Simulation summary

crystal & space group & observed & functional & remark & volume [A^3/atom] \\
\hline
rhombohedral Bi$_{2}$SSe$_{2}$ & No. 166 & - & SevenNet-l3i5+D3(BJ) (machine-learned potential) & - & 27.2 \\
monoclinic Pb$_{2}$SSe & No. 12 & - & PET-OMAD-S (machine-learned potential) & - & 27.0 \\
Pb4Te3Se & Pmmm & - & SevenNet-0 (machine-learned potential) & - & 34.1 \\
orthorhombic WMoTa$_{3}$C$_{5}$ & No. 44 & - & PBE & - & 10.9 \\
Ti4NiPt3Si4 & P-43m & - & PET-OMat-S (machine-learned potential) & - & 16.4 \\
MgAl & Fd-3m & - & MEAM (force field) & - & 19.9 \\
GaSb (gallium(III) antimonide) & - & - & PBE+D4 & - & 29.0 \\
rhombohedral Al$_{2}$InScO$_{6}$ & No. 146 & - & PBE & - & 10.3 \\
orthorhombic AlIn$_{3}$P$_{3}$Sb & No. 39 & - & PBEsol & - & 25.9 \\
orthorhombic PtMnCu$_{2}$S$_{4}$ & No. 42 & - & MACE-MPA-0 (machine-learned potential) & doubtful: it relaxed to a cell whose proportions differ from the given one's by over 8% & 18.6 \\
GaAl4P3As2 & R3m & - & PBEsol & - & 21.4 \\
SnSiO4 & C2 & - & MACE-MPA-0 (machine-learned potential) & - & 19.6 \\
orthorhombic GaInTe$_{2}$ & No. 23 & - & MACE-MPA-0 (machine-learned potential) & - & 31.3 \\
monoclinic GaIn$_{2}$AsP$_{2}$ & No. 9 & - & PET-OMAD-S (machine-learned potential) & - & 24.4 \\
Cu2InGaO4 & P-3m1 & - & PBEsol & - & 12.3 \\
NaScAg2P2 & P-62m & - & PBE & - & 18.4 \\
cubic Tl$_{2}$Y$_{6}$SiC & No. 225 & - & vdW-DF-cx & - & 26.4 \\
L1₀-ordered AgAu & - & - & MACE-MPA-0 (machine-learned potential) & - & 18.0 \\
rhombohedral Ni$_{2}$Y$_{2}$SiTe & No. 160 & - & PBE & - & 20.2 \\
tetragonal SnTi$_{3}$Si$_{4}$S$_{16}$ & No. 119 & - & LDA & - & 20.8 \\
L12 Ag3Au & Pm-3m & - & MACE-MPA-0 (machine-learned potential) & - & 18.0 \\
α-HAlO$_{2}$ & - & volume 7.38 Å³/atom (diffraction) & PET-MAD-S 1.6 (machine-learned potential) & - & 7.4 \\
monoclinic Se$_{2}$S & No. 5 & - & PBE+D3(BJ) & doubtful & 23.9 \\
L10 PdPt & P4/mmm & - & r2SCAN & - & 15.1 \\
monoclinic NbScS$_{2}$Se$_{2}$ & No. 6 & - & PBE+D3(BJ) & - & 21.1 \\
thortveitite-type indium digermanate & - & volume 12.73 Å³/atom (300 K, diffraction) & MACE-MPA-0 (machine-learned potential) & - & 13.5 \\
tetragonal AlNaSi & No. 129 & volume 21.03 Å³/atom (diffraction) & LDA & - & 19.8 \\
Co3RuSi8 & Pm-3m & - & MACE-MPA-0 (machine-learned potential) & - & 13.5 \\
tetragonal PbZrO$_{4}$ & No. 141 & - & PBEsol & - & 13.7 \\
tetragonal CuNiCo & No. 107 & - & MACE-MPA-0 (machine-learned potential) & - & 11.3 \\
corundum (aluminium oxide) & - & volume 8.50 Å³/atom (diffraction) & PBEsol & - & 8.6 \\
rhombohedral ScAlO$_{3}$ (scandium orthoaluminate) & No. 155 & ScAlO3 (Pnma): volume 9.30 Å³/atom (283 K, diffraction) & SevenNet-l3i5 (machine-learned potential) & - & 10.3 \\